DFT results

At the r2SCAN level, Zn₂GaPN₄ (space group I4̄, tetragonal) shows a theoretical density of 5.63 g/cm³, an energy relative to the most stable decomposition products of 12 meV/atom and an E_coh of 4.14 eV atom⁻¹.

At the r2SCAN level, Y7Cu16Sc8GaTe32 (space group Cm) shows an enthalpy of formation of -0.9 eV atom⁻¹.

According to r2SCAN+rVV10, Ba₆Bi₄O (space group P4/mnc, tetragonal) has an atomic volume of 39 Å3/atom.

According to r2SCAN, KNpO₄ (space group Cmmm, orthorhombic) has an atomic volume of 18 Å3/atom.

According to r2SCAN, a single copper impurity atom in Hf₂Zr₂TiC₃N₂ (space group Cm, monoclinic) has a ΔH_sol(Cu) of 2.43 eV, a dissolution energy of copper at saturation of 2.43 eV, a ΔV per Cu atom of 8.5 Å^3 and an excess of the dissolution enthalpy at saturation over its element-referenced value of 0.00 eV.

According to r2SCAN, the (0001) Ca₂Bi₁₂Se₇S₁₄ surface (space group R3̄, rhombohedral) has an adsorption energy of intact H₂O (r²SCAN) of -0.32 eV.

At the r2SCAN+rVV10 level, Co₄Ga₃Sn (space group Im3̄m, cubic) shows a bulk modulus B_0 of 180 GPa.

At the r2SCAN+rVV10 level, In3SbTe4 (space group R-3m) shows a bulk modulus B_0 of 45 GPa.

At the r2SCAN level, Ga2VO4(AsO4) (space group Amm2) shows a theoretical density of 4.81 g/cm³, an energy relative to the most stable decomposition products of 14 meV/atom and an E_coh of 4.97 eV atom⁻¹.

According to r2SCAN, ZrNbSi (space group I4/mmm, tetragonal) has a shear modulus μ of 64.8 GPa and an E of 171 GPa.

According to HSE06, Sr7Ru12O36(O2)2 (space group P1) has a computed energy band gap of 1.8 eV.

When SnGe7 (alloy, Fd-3m) is measured, the band gap is 0.46 eV (film, 295 K, photoluminescence peak) and the band gap is 0.49 eV (film, 4 K, photoluminescence peak). At the HSE06 level, SnGe₇ (space group P4̄3m, cubic) shows a computed direct gap E_g^dir of 0.13 eV and a computed band gap with SOC of 0.00 eV.